[r2SCAN] (112̄0) trigonal Cd₂HgSSe₂ surface (P3m1, trigonal), thickness t = 6.4 Å: ionisation energy = 5.8 eV
[PBEsol] BaMgIn₃, (100) slab, thickness: approx. 7 Å: a = 4.771 Å, lattice parameter b = 12.44 Å, average nearest-neighbour interatomic distance = 3.051 Å, distance between the outermost atomic planes = 5.150 Å
[r2SCAN+SOC] trigonal LaRh₂P₂ (P3₂21, trigonal), neutral La-on-Rh antisite (La_Rh) (site 2 of 2), supercell size: 30 atoms, reference: pure elements (remark: doubtful: it includes the strain energy of another functional's geometry): E_f = 2.9 eV
[r2SCAN] (0 0 1) orthorhombic Zr₂Zn₃ surface (Cmcm, orthorhombic), thickness t = 6.3 Å: surface energy σ = 1.7 J m-2
[optPBE-vdW] cubic Sr₄ScTi₃O₁₂ (Im3̄m, cubic): mean density of states in a window of roughly ±0.4 eV centred on EF = 0.376 states/eV per atom
[PBEsol] rhombohedral Cr₂HfZrN₄ (R3m, rhombohedral), W replacing Cr (W_Cr) (site 1 of 2), 1 out of 8: mean density of states in a window of roughly ±0.4 eV centred on EF = 0.391 states/eV per atom, spin polarization near the Fermi level = 7.14 %, total magnetic moment per cell = 14.78 μB, largest local spin magnetic moment μ_spin = 2.198 μB
[PBEsol+DMFT] cubic ScCu₆O₈ (Fm3̄m, cubic): largest paramagnetic-state d-shell local moment at long times = 0.552 μB, maximum short-time (τ = 0) d-shell moment = 0.901 μB
[r2SCAN+rVV10] PtNi3Ge4 (Pm), Cu substituting for Ni (site 2 of 3), 8.33% Cu: mean density of states in a window of roughly ±0.4 eV centred on EF = 0.320 states/eV per atom
[SCAN+rVV10] tetragonal YPd₅Te (P4/mmm, tetragonal): mean density of states in a window of roughly ±0.4 eV centred on EF = 0.341 states/eV per atom
[r2SCAN+D3(BJ)] monoclinic PdSnSe₃ (P2₁/m, monoclinic), freestanding sheet, layer count 1: work function = 5.2 eV
[r2SCAN+D4] (0 1 0) orthorhombic InAl₄P₄As surface (Imm2, orthorhombic), thickness t = 7.9 Å: CBM depth below vacuum = 4.2 eV
[HSE06] (0 1 0) orthorhombic Ni₅Si surface (Cmmm, orthorhombic), thickness t = 15.3 Å: calculated band gap = 0.0 eV
[HISS] monoclinic YbCuAl₂ (C2/m, monoclinic), neutral Al vacancy (V_Al), 36-atom supercell: mean density of states in a window of roughly ±0.4 eV centred on EF = 0.322 states/eV per atom
[SevenNet-l3i5 (machine-learned potential)] orthorhombic GaAl₅P₃As₃ (Pmm2, orthorhombic), neutral As vacancy (V_As) (site 1 of 3), supercell size: 24 atoms, reference: pure elements: E_f = 3.6 eV
[PBEsol] tetragonal La₈Si₅As (I4̄, tetragonal), neutral B interstitial defect (Bᵢ), supercell size: 28 atoms, reference: pure elements: E_f = 0.6 eV
[PBEsol] orthorhombic RaSr₃S₄ (Cmmm, orthorhombic): low-frequency dielectric constant = 13
[r2SCAN] orthorhombic Li₂H₄O₂BrI (Pmm2, orthorhombic), neutral H vacancy (V_H) (site 1 of 2), supercell size: 40 atoms, reference: pure elements (remark: doubtful: the cell isn't fully relaxed): E_f = 2.3 eV
[PBEsol] rhombohedral ordered Mg₀.₄Cd₀.₆S (R3̄m, rhombohedral): V/N = 19 Å³/atom
[r2SCAN+D4] In2Sb4Te9 (Cm), sheet, 2 layers (remark: doubtful): CBM depth below vacuum = 4.8 eV
[PBEsol+DMFT] tetragonal Sr₂Ti₂As₂OF₂ (I4/mmm, tetragonal): largest paramagnetic-state d-shell local moment at long times = 0.297 μB, maximum short-time (τ = 0) d-shell moment = 1.485 μB, ratio of the quasiparticle effective mass to the band mass = 1.424
[HSE06] monoclinic CsBr₂ (C2/m, monoclinic): a = 9.408 Å, lattice parameter b = 6.860 Å, c lattice constant = 8.978 Å, crystal density = 3.356 g/cm^3, average nearest-neighbour interatomic distance = 2.998 Å, lattice parameter β (conventional cell) = 89.58 degrees
[PBEsol] tetragonal Sr₂AgGa₃Al₄ (P4̄m2, tetragonal) (remark: doubtful): mean density of states in a window of roughly ±0.4 eV centred on EF = 0.259 states/eV per atom
[HISS] tetragonal Zr₂AgIn (P4/mmm, tetragonal): calculated band gap = 0.0 eV
[HSE06] Mg2NH (Fd-3m): V/N = 11 Å³/atom
[PBEsol] tetragonal HoRu₂Si₂ (I4/mmm, tetragonal): a = 4.140 Å, c lattice constant = 9.484 Å, crystal density = 8.646 g/cm^3, average nearest-neighbour interatomic distance = 2.514 Å, closest atom–atom distance = 2.356 Å; vs experiment: a = 4.148, c = 9.516 Å (diffraction)
[r2SCAN] tetragonal YRh₂B₂C (I4/mmm, tetragonal): mean density of states in a window of roughly ±0.2 eV centred on EF = 0.321 states/eV per atom
[r2SCAN] trigonal Au₃Ag₇Zn (P3, trigonal), Li replacing Au (Li_Au), 1 out of 9: a = 5.724 Å, c lattice constant = 6.955 Å, average distance from the impurity site to the 10 nearest atoms = 2.824 Å, relative change in mean atomic volume = -0.350 %
[PBEsol] Sc2Zn2Al (P4/mbm): lowest optical-branch frequency at the BZ center (negative for an imaginary mode) = 111.5 1/cm
[LDA] (0 0 1) rutile TiO₂ surface, thickness t = 4.4 Å: CBM depth below vacuum = 4.1 eV; vs experiment: TiO2 (rutile, P42/mnm): electron affinity 3.9 eV (approximate)
[r2SCAN+SOC] monoclinic Sc₆GeSe₂S₃ (C2/m, monoclinic), neutral Se vacancy (V_Se), 36-atom supercell: mean density of states in a window of roughly ±0.4 eV centred on EF = 0.456 states/eV per atom
[r2SCAN+rVV10] CdIn2S2Se2 (C2): calculated largest eigenvalue gap in the neighborhood of the Fermi level = 1.617 eV, calculated E_LUMO − E_HOMO = 1.617 eV; vs experiment: CdIn2S2Se2 (phase not stated): band gap 1.95 eV (298 K)
[r2SCAN] tetragonal ScPt₅Zn₄ (P4/mmm, tetragonal): V/N = 15 Å³/atom